| Compound | Space group | Case | Functional | Volume [Å³ per atom] | measured |
|---|---|---|---|---|---|
| Nb4CN3 | P-3m1 | - | PET-OMat-S (machine-learned potential) | 11.0 | - |
| Sr₂PdAg | R3m, rhombohedral | - | r²SCAN+D3(BJ) | 34.3 | - |
| Sr2MnSnO6 | I4/m | +1.2% biaxial strain in the (001) plane | DFT-r2SCAN | 12.3 | - |
| AgNaCdSiS₄ | I4̄, tetragonal | - | Hartree-Fock | 25.5 | - |
| orthorhombic nickel germanide | - | (010) in-plane biaxial strain of +0.8% | DFT-PBEsol | 13.2 | unstrained NiGe (Pnma): volume 13.40 Å³/atom (diffraction) |
| Nb₆GaBi | Pm3̄, cubic | - | vdW-DF3-opt1 | 18.0 | - |
| TiHf2NbC4 | Pmm2 | - | DFT (LDA) | 11.2 | - |
| Pd7Al | Fm-3m | - | EAM (force field) | 14.9 | - |
| Cd₄MgZnSe₅Te | Cm, monoclinic | - | N12 | 28.0 | - |
| Ge₃S₂Se | C2/c, monoclinic | - | PET-OMat-S (machine-learned potential) | 21.1 | - |
| AgCuGa₂Se₄ | I4̄2m, tetragonal | - | PET-MAD-S 1.6+D3(BJ) (machine-learned potential) | 22.9 | - |
| Rh₂Ge | P6̄2m, hexagonal | - | rSCAN | 14.3 | Rh2Ge (Pnma): volume 13.73 Å³/atom (diffraction) |
| Bi2Te3-type indium(III) telluride | - | uniaxial [0001] strain of -2.4% | r²SCAN+D3(BJ) | 30.5 | unstrained In2Te3 (F-43m): volume 35.18 Å³/atom (diffraction) |
| Zn4S3Te | R3m | -3% uniaxial strain along [0001] | PET-OMAD-S (machine-learned potential) | 20.9 | - |
| CoCuW2P4 | P-3m1 | - | DFT-PBEsol | 13.5 | - |
| NaLaLiInCl₆ | R3, rhombohedral | - | PET-OMAD-S (machine-learned potential) | 27.3 | - |
| LiZnBiF6 | P3 | - | SevenNet-0 (machine-learned potential) | 12.2 | - |
| FrLiZnTeSe | C222₁, orthorhombic | - | PET-MAD-S 1.6+D3(BJ) (machine-learned potential) | 29.3 | - |
| ordered BiAl₀.₅Ga₀.₅O₃ | Cm, monoclinic | - | DFT-HSE06 | 12.6 | - |
| Ni2P | I4/mcm | at 8 GPa | DFT-HSE06 | 10.6 | Ni2P (P-62m) at ambient pressure: volume 11.17 Å³/atom (diffraction) |
| PtGeSe | Pca21 | - | PET-MAD-S 1.6 (machine-learned potential) | 18.6 | volume 18.24 Å³/atom (diffraction) |
| CaLaS2F | P4/nmm | - | DFT-PBEsol | 22.1 | - |
| wurtzite gallium nitride | P6₃mc, hexagonal | uniaxial [11̄00] strain of -1.2% | PET-OMat-S (machine-learned potential) | 11.7 | unstrained GaN (P63mc): volume 11.52 Å³/atom (diffraction) |
| wurtzite BeO | P63mc | -2% biaxial strain in the (10-10) plane | PET-MAD-S 1.6 (machine-learned potential) | 6.6 | unstrained BeO (P63mc): volume 6.90 Å³/atom (diffraction) |